Within DFT (LDA), Bi<sub>2</sub>Sb<sub>4</sub>Se<sub>2</sub>Te<sub>7</sub> (C2/m, No. 12) (under uniaxial strain of +1.6% in the [010] direction) is found to have a volume per atom of 31.0 Å³/atom.
In<sub>4</sub>CN<sub>3</sub> (Pm-3m, No. 221) was studied in PET-MAD-S 1.6 (machine-learned potential), where its B<sub>0</sub> equals 174 GPa.
Within HSE06@PBE, zinc-blende SiGe (F-43m, No. 216) is found to have a computed bandgap energy of 1.06 eV. When Si0.5Ge0.5 (alloy, amorphous) is measured, the optical gap is 1.45 eV (film, hydrogenated a-Si,Ge:H, about 50 at.% Ge, glow discharge, Tauc plot).
Within DFT (r2SCAN), an ultrathin sheet of ZrNCl (uniaxially strained in-plane by -0.75%, normal to a shortest lattice vector) is found to have an average nearest-neighbor distance ⟨d<sub>NN</sub>⟩ of 2.333 Å, a thickness between the outermost atoms of 6.243 Å, a shortest Zr–neighbor distance in the first coordination shell of 2.127 Å, a longest Zr–neighbour distance in the first coordination sphere of 2.173 Å and an in-plane lateral strain of 0.319 %.
Hg2NF (R3m) was studied in DFT (LDA), where its volume per atom equals 17.7 Å³/atom.
AlLuO3 (P3m1) was studied in DFT (PBEsol), where its volume per atom equals 11.7 Å³/atom.
Within HSE06@PBE, Zn<sub>5</sub>MgS<sub>6</sub> (Cm, No. 8) is found to have a computed smallest direct gap of 3.325 eV.
LaBiFe2O6 (R3) was studied in DFT (r2SCAN), where its volume per atom equals 12.4 Å³/atom.
Within DFT (r2SCAN), Rh<sub>2</sub>Ag<sub>3</sub>LiO<sub>6</sub> (C2/m, No. 12) (under uniaxial strain of +4.5% in the [001] direction) is found to have an electronic density of states near the Fermi level (within about 0.4 eV) of 0.378 states/eV per atom, an electron spin polarization in an energy window around E<sub>F</sub> of -69.89 % and a maximum site-projected spin moment of 0.567 μ_B.
wurtzite InSb (under uniaxial strain of +0.8% in the [1-100] direction) was studied in PET-OMat-S (machine-learned potential), where its strain energy equals 0.393 meV per atom and its uniaxial stress (tension positive) equals 0.420 GPa.
Al<sub>2</sub>In<sub>3</sub>As<sub>2</sub>Sb<sub>3</sub> (Imm2, No. 44) was studied in CHGNet 0.3.0 (machine-learned potential), where its volume per atom equals 30.8 Å³/atom.
GaB<sub>2</sub>AsSb<sub>2</sub> (Imm2, No. 44) was studied in PET-OMat-S (machine-learned potential), where its volume per atom equals 20.0 Å³/atom.
TaTi<sub>3</sub>O<sub>8</sub> (P2/m, No. 10) was studied in DFT (PBE), where its average nearest-neighbor distance at the 6-coordinate Ta site equals 2.005 Å.
LaCsCl<sub>4</sub> (R-3m, No. 166) (at 3 GPa) was studied in DFT (PBEsol), where its computed bandgap energy equals 4.46 eV.
AlGa<sub>2</sub>P<sub>3</sub> (I-4m2, No. 119) (at the lattice parameters of Ga<sub>2</sub>AlAs<sub>3</sub>) was studied in DFT (LDA), where its B<sub>0</sub> equals 52 GPa.
Within DFT (PBEsol), Zn<sub>8</sub>CdMgO<sub>10</sub> (P3m1, No. 156) is found to have a computed bandgap energy of 0.25 eV.
Within rSCAN, cubic double perovskite GaSr<sub>2</sub>SbO<sub>6</sub> (+2% isotropic strain within the (110) plane) (remark: doubtful) is found to have a direction-averaged hole mass m<sub>h</sub> (harmonic mean) of 1.012 mₑ.
Al<sub>2</sub>GaScN<sub>4</sub> (P4/mmm, No. 123) was studied in SevenNet-0 (machine-learned potential), where its formation energy per atom equals -1.06 eV/atom.
Within DFT (PBE), Al<sub>3</sub>GaAs<sub>3</sub>Sb (Imm2, No. 44) (remark: doubtful: the gap is so narrow that the bands may be inverted) is found to have a direction-averaged hole mass m<sub>h</sub> (harmonic mean) of 0.183 mₑ.
ZnSiN2 (P3m1) was studied in DFT (PBE) (remark: doubtful), where its mean clamped-ion dielectric constant equals 6.132.
Ta<sub>2</sub>O<sub>5</sub> (Cmmm, No. 65) (under uniaxial strain of +3% in the [001] direction) was studied in DFT (LDA), where its computed smallest direct gap equals 2.410 eV. When unstrained Ta2O5 (Amm2) is measured, the band gap is 4.0 eV (powder, diffuse reflectance).
Within PET-OMat-S (machine-learned potential), V<sub>5</sub>B<sub>2</sub>Si (I4/mcm, No. 140) (+1% isotropic strain within the (001) plane) is found to have a strain energy of 3.345 meV per atom and an average in-plane stress (tensile positive) of 4.704 GPa.
Within DFT (PBE), HgZn3Se4 (Cm) is found to have a direction-averaged hole mass m<sub>h</sub> (harmonic mean) of 0.161 mₑ.
PbGe4Se2Te3 (I4mm) was studied in DFT (PBE), where its mass density equals 6.048 g cm⁻³, its average nearest-neighbor distance ⟨d<sub>NN</sub>⟩ equals 2.778 Å, its length of lattice vector a equals 4.189 Å, its lattice constant c equals 32.50 Å and its average nearest-neighbor distance at the 5-coordinate Pb site equals 3.176 Å.
Within DFT (PBEsol), Cu<sub>2</sub>Ag<sub>2</sub>Co (R3m, No. 160) (+1.5% (0001) biaxial strain, out-of-plane dimension fixed) is found to have a magnetic moment per atom of 0.33 Bohr magnetons per atom.
GeSi<sub>3</sub>C<sub>3</sub>Sn (R3m, No. 160) was studied in DFT (PBE), where its electronic density of states near the Fermi level (within about 0.2 eV) equals 0.137 states/eV per atom.
Within hybrid DFT (HSE06), TiAgCs<sub>2</sub>F<sub>6</sub> (Fm-3m, No. 225) (at the lattice parameters of Rb<sub>2</sub>AgTiF<sub>6</sub>) is found to have a magnetic moment per atom of 0.10 Bohr magnetons per atom.
ReWS<sub>2</sub>Te<sub>2</sub> (P-6m2, No. 187) was studied in DFT (r2SCAN), where its electronic density of states near the Fermi level (within about 0.2 eV) equals 0.284 states/eV per atom.
Bi<sub>3</sub>Rb<sub>2</sub> (Fmmm, No. 69) was studied in PET-OMat-S (machine-learned potential), where its frequency of the lowest Γ-point optical mode (negative values denote imaginary frequencies) equals 25.35 cm⁻¹.
Within revTPSS, ZrSiO4 (P321) is found to have a direction-averaged hole mass m<sub>h</sub> (harmonic mean) of 1.511 mₑ.
Within DFT (PBEsol), Ba5Cl2Br8 (P4/n) is found to have a B<sub>0</sub> of 25 GPa.
Within DFT (PBE), Hf<sub>4</sub>CN<sub>3</sub> (C2/m, No. 12) is found to have a shortest C–neighbor distance in the first coordination shell of 2.260 Å and a longest C–neighbour distance in the first coordination sphere of 2.267 Å.